{"formula": "tetragonal AuPtW", "sg": "P4/nmm, #129", "xc": "r2SCAN+SOC", "mean atomic volume [Å³/atom]": 16}
{"formula": "monoclinic ScAlNa2Te4", "sg": "P2/m, #10", "xc": "r2SCAN", "mean atomic volume [Å³/atom]": 28}
{"formula": "trigonal KCs2I3", "sg": "P-3m1, #164", "xc": "LDA", "mean atomic volume [Å³/atom]": 47}
{"formula": "W8Cr", "sg": "I4/mmm", "xc": "r2SCAN", "mean atomic volume [Å³/atom]": 15}
{"formula": "tetragonal Ga5YLa4", "sg": "P4/mmm, #123", "xc": "r2SCAN+SOC", "mean atomic volume [Å³/atom]": 26}
{"formula": "L12 PbPt3", "xc": "vdW-DF2", "mean atomic volume [Å³/atom]": 20, "expt.": "volume = 16.71 Å³/atom (diffraction)"}
{"formula": "La4Co2PdAuC2", "sg": "I4/mmm", "xc": "mBEEF", "mean atomic volume [Å³/atom]": 20}
{"formula": "rhombohedral IrV3Zr2", "sg": "R-3m, #166", "xc": "PET-MAD-S 1.6 (machine-learned potential)", "mean atomic volume [Å³/atom]": 17}
{"formula": "MnIrSi2", "sg": "C2/m", "xc": "r2SCAN", "mean atomic volume [Å³/atom]": 12}
{"formula": "rhombohedral MoLi2NaO3F3", "sg": "R3, #146", "xc": "HSE06", "mean atomic volume [Å³/atom]": 11}
{"formula": "orthorhombic Ga4NP2Sb", "sg": "Fmm2, #42", "xc": "r2SCAN", "mean atomic volume [Å³/atom]": 19}
{"formula": "ZnPbF6", "sg": "R-3", "xc": "PBEsol", "mean atomic volume [Å³/atom]": 14, "expt.": "volume = 13.86 Å³/atom (diffraction)"}